With DFT (PBEsol), we obtain for lutetium yttrium aluminum oxide (Lu2YAlO6) [I4/m] (on the lattice of Lu2ScAlO6) a theoretical smallest direct gap of 3.360 eV.
Calculations on InBNAs [P3m1] with DFT (r2SCAN) yield a volume of 15.0 Å³ per atom.
Calculations on CaCu5-type LaCo5 with DFT (LDA) yield a density of states within about 0.2 eV of the Fermi level of 1.766 states/eV per atom, a spin polarisation near the Fermi level of -77.06 % and a largest spin moment on one atom of 1.515 μB. Measurements on LaCo5 (P6/mmm) find an ordered moment of 1.6 μB (for Co, 293 K, time-of-flight neutron powder diffraction).
Calculations on indium gallium aluminum antimonide (In3GaAlSb5) [Cm] (+3% biaxial strain in the (100) plane) with DFT (LDA) yield a theoretical band gap of 0.00 eV.
Calculations on Ni [I4/mmm] with WC yield a net moment of 0.00 μB per atom. In the lab, Ni (fcc, Fm-3m) shows a saturation moment per atom of 0.6 μB.
Calculations on an ultrathin sheet of In2PCl2I with DFT (PBEsol) yield an electron affinity of 5.10 eV.
Calculations on the Li-Rh-Sc compound LiRhSc2 [Fm-3m] with DFT (LDA) yield a lowest optical phonon at the zone centre (negative if imaginary) of 163.0 cm⁻¹.
With DFT (r2SCAN), we obtain for CoNi7Ge4Si4 [Pm] (+2% biaxial strain in the (010) plane) a volume of 12.6 Å³ per atom.
With DFT (PBE), we obtain for SnSi4Ge5 [Imm2] an energy of formation of 0.06 eV per atom.
Calculations on magnesium zinc tin oxide (MgZnSnO4) [Imma] (at 6 GPa) with rigid-ion Morse (force field) yield a volume of 11.0 Å³ per atom.
Calculations on ZnGeTi2O6 [R3] (-3% biaxial strain in the (0001) plane, other dimensions held) with HSE03 yield a theoretical smallest direct gap of 2.172 eV.
Calculations on MnZnS2 [Cm] (+0.5% biaxial strain in the (001) plane) with DFT (PBE) yield a net moment of 0.00 μB per atom.
With DFT (r2SCAN), we obtain for tantalum titanium silicide (TaTi3Si4) [Pmmm] (at 3 GPa) a theoretical band gap of 0.00 eV.
Calculations on NiAg11Sn3Sb [Pm] with MACE-MPA-0 (machine-learned potential) yield an energy of formation of 0.01 eV per atom.
With DFT (PBE), we obtain for ZrTaSi2 [Pmc21] an energy of formation of -0.66 eV per atom.
With PBE+D4, we obtain for bütschliite K2CaC2O6 (-3% biaxial strain in the (0001) plane) a mean electron mass of 0.83 electron masses.